First-principles data

Task: estimate the r2SCAN result for the (010) triclinic Mn4Al11 surface.
Answer: vacuum work function 4.32 eV

Q: What does HSE06 give for Mg2ZrO4 (P4122)?
A: The calculated energy gap is 6.31 eV.

Q: What does r2SCANh give for Ag4Bi2O5 (Pnna)?
A: The mean atomic volume is 16.6 Å^3/atom.
When Ag4Bi2O5 (Pnna) is measured, the volume is 16.22 Å³/atom (diffraction).

Q: What does Boltzmann equation in r2SCAN give for beta-lithium gallium oxide?
A: The fraction of the phonon thermal conductivity carried by interband tunneling at 300 K (r2SCAN BTE) is 0.96 %, the κ_ph anisotropy ratio (max/min, 300 K, r2SCAN-BTE) is 1.16, the lattice thermal conductivity along the least conductive direction at 300 K (BTE, r2SCAN) is 20.05 W/m-K, the r2SCAN Boltzmann-equation mean phonon linewidth relative to frequency at 300 K is 0.93 % and the lattice thermal conductivity (κ_xx + κ_yy + κ_zz)/3 at 300 K in r2SCAN is 21.75 W/m-K.
In experiments on it, the thermal conductivity is 17 W/(m K) (single crystal, 295 K, 3-omega).

Task: estimate the r2SCAN result for defect chalcopyrite CdGa2Te4 (I-4).
Answer: electronic part of the relative permittivity at the r²SCAN level 8.48

Task: estimate the r2SCAN result for Sc2AgSi2 (P4/mbm).
Answer: magnetic moment per atom 0.00 μB/atom

Task: estimate the anisotropic Eliashberg theory in r2SCAN result for ErPtGe (Pnma).
Answer: anisotropic Migdal–Eliashberg critical temperature T_c calculated with r²SCAN 1.0 K

Task: estimate the r2SCAN result for Zr4C2O (C2/m).
Answer: mean atomic volume 14.5 Å^3/atom

Task: estimate the r2SCAN+rVV10 result for Hg2ZnSe3 (Imm2).
Answer: magnetic moment per atom 0.00 μB/atom

Q: What does r2SCAN give for antiperovskite Lu3AlC (Pm-3m)?
A: The shear modulus G is 82 GPa and the elastic modulus (E) is 191 GPa.

Task: estimate the r2SCAN+rVV10 result for PbSe3 (P21/m).
Answer: bulk modulus B_0 20 GPa

Task: estimate the r2SCAN result for LiEr6S8 (Fm-3m).
Answer: r2SCAN electron-phonon resistivity at 300 K in the lowest-resistivity direction 21.92 μΩ-cm